We ran HSE06 hybrid DFT on Ni7Ga in I4/mmm and found that its computed band gap is 0.00 eV. We ran HSE06 hybrid DFT on LaO₆PtSb in P312 and found that its computed band gap is 4.21 eV. When CuO₈S₂Zn in C2/m (+0.75% equibiaxial strain in (001)) is calculated with DFT (PBEsol), the computed band gap is 0.00 eV. We ran PBEsol+DMFT on Co₈Mn₄Ta₃V in Pm3̄m (+0.5% equibiaxial strain in (111)) and found that its computed band gap is 0.00 eV. We ran TASK on AlAs₄Ga₅N₂ in P3m1 and found that its computed band gap is 0.00 eV. When indium fluoride (InF₃) in R3̄c (-1% equibiaxial strain in (0001)) is calculated with MS2, the computed band gap is 4.65 eV. As measured, unstrained InF3 (R-3c) has a band gap of 8.2 eV. We ran DD-r2SCANH on Mo₃S₅Se in P3m1 and found that its computed band gap is 1.04 eV. When HoSe in I4/mmm is calculated with PBEsol+SOC, the computed band gap is 0.00 eV. When Ag₂O₄PbSi in I4̄ (at 4 GPa) is calculated with AM05, the computed band gap is 1.50 eV. We ran DD-r2SCANH on NaSSeY in R3m and found that its computed band gap is 3.43 eV. When Al₂Fe₉Pt in P3̄m1 is calculated with HISS, the computed band gap is 0.00 eV. We ran rev-vdW-DF2 on MgO₄Sn₃ in P4mm (at 2 GPa) and found that its computed band gap is 0.83 eV. When C₄H₅IN₂O in P1̄ is calculated with HSE06+D3(BJ), the computed band gap is 4.59 eV. We ran r2SCAN meta-GGA on GaIn5As3Sb3 in Pmm2 (+2.4% uniaxial strain along [100]) (remark: doubtful: the gap is so narrow that the bands may be crossed or inverted) and found that its computed band gap is 0.03 eV. When InLa₂Pd₄Pt₂ in C2/m is calculated with r2SCAN+rVV10, the computed band gap is 0.00 eV. When SiCl3 in R-3 is calculated with DFT-LDA, the computed band gap is 4.63 eV. When Al₆Ga₂Rh in P6̄2m is calculated with WC, the computed band gap is 0.00 eV. When NSc₂TiZn in P4/mmm (under uniaxial strain of -4.5% in the [001] direction) is calculated with HSE06 hybrid DFT, the computed band gap is 0.00 eV. When As₃Cd₂PSi₂ in P1 is calculated with GAM, the computed band gap is 1.13 eV. We ran AM05 on diniobium carbide (Nb₂C) in P3̄m1 (+1.5% equibiaxial strain in (101̄0)) and found that its computed band gap is 0.00 eV. When unstrained NbC0.5 (alloy, orthorhombic) is measured, the band gap is 0 eV (a metal, no gap). We ran DD-r2SCANH on niobium pentoxide (Nb₂O₅) in C2/m (applied [100]–[010] shear of +3.38%) and found that its computed band gap is 5.09 eV. In the lab, Nb2O5 (phase not stated) shows a band gap of 3.4 eV (n-type). When GaIn₃S₂Te₂ in F222 (at 4.5 GPa) is calculated with HSE06 hybrid DFT, the computed band gap is 0.00 eV. When copper indium telluride (CuInTe₂) in R3m is calculated with HSE06 hybrid DFT, the computed band gap is 0.00 eV. In the lab, CuInTe2 (I-42d) shows a band gap of 0.95 eV. When AuLaPdSn₂ in P4/nmm (+1.5% strain along [110], no Poisson relaxation) is calculated with MVS, the computed band gap is 0.00 eV.